Computed values

LAK run on Mo [Im-3m] finished: density of states within about 0.2 eV of the Fermi level = 0.535 states/eV per atom, mean Fermi velocity = 8.103 10⁵ m/s
PBE run on TiAu [P4/nmm, no. 129], on the lattice of TiCu finished: density of states within about 0.2 eV of the Fermi level = 0.439 states/eV per atom, mean Fermi velocity = 4.942 10⁵ m/s
r2SCAN run on D022 TiAl₃ [I4/mmm, no. 139], +0.8% uniaxial strain along [001] finished: density of states within about 0.2 eV of the Fermi level = 0.394 states/eV per atom, mean Fermi velocity = 5.119 10⁵ m/s, Drude plasma energy (mean over directions) = 4.457 eV, Drude plasma energy (in the basal plane) = 4.617 eV, Drude plasma energy (along c) = 4.118 eV, resistivity times mean free path, ρλ (mean over directions) = 14.31 10⁻¹⁶ Ω m²
AM05 run on β-PdCu (remark: doubtful) finished: density of states within about 0.2 eV of the Fermi level = 0.594 states/eV per atom
LDA run on Y₂C [R3̄m, no. 166], +4.5% biaxial strain in the (0001) plane, other dimensions held finished: density of states within about 0.2 eV of the Fermi level = 1.084 states/eV per atom, mean Fermi velocity = 1.935 10⁵ m/s, energy relative to the unstrained cell = 53.84 meV/atom, mean in-plane stress, positive in tension = 7.934 GPa
PBE run on ZrN [P6₃/mmc, no. 194] finished: density of states within about 0.2 eV of the Fermi level = 0.275 states/eV per atom
PBEsol run on Ir₂Sb [Fm3̄m, no. 225] finished: density of states within about 0.2 eV of the Fermi level = 0.326 states/eV per atom, mean Fermi velocity = 9.923 10⁵ m/s, shear modulus (Hill average) = 68.72 GPa, Young's modulus (Hill average) = 186.7 GPa, elastic constant C11 = 322.7 GPa, elastic constant C12 = 168.8 GPa
r2SCAN run on TaSi₃C₄ [P3m1, no. 156] finished: density of states within about 0.2 eV of the Fermi level = 0.277 states/eV per atom
r2SCAN run on AgIn [P3m1, no. 156] (remark: doubtful) finished: density of states within about 0.2 eV of the Fermi level = 0.310 states/eV per atom, mean Fermi velocity = 10.75 10⁵ m/s
PBE run on LuCu₂Si₂ [I4/mmm, no. 139] finished: density of states within about 0.2 eV of the Fermi level = 0.207 states/eV per atom
PBEsol run on omega-phase Ti, +0.5% uniaxial strain along [1-100] finished: density of states within about 0.2 eV of the Fermi level = 0.949 states/eV per atom, mean Fermi velocity = 2.285 10⁵ m/s, Drude plasma energy (mean over directions) = 3.201 eV, resistivity times mean free path, ρλ (mean over directions) = 14.48 10⁻¹⁶ Ω m², energy relative to the unstrained cell = 0.205 meV/atom, uniaxial stress, positive in tension = 0.822 GPa; vs experiment: unstrained Ti (P63/mmc): plasma energy 2.52 eV (Drude fit by eye to infrared optical constants)
PW91 run on Pt [Fm-3m], at 1.5 GPa finished: density of states within about 0.2 eV of the Fermi level = 1.796 states/eV per atom, mean Fermi velocity = 4.295 10⁵ m/s, Drude plasma energy (mean over directions) = 8.861 eV, resistivity times mean free path, ρλ (mean over directions) = 3.487 10⁻¹⁶ Ω m²; vs experiment: Pt (Fm-3m) at ambient pressure: plasma energy 5.1 eV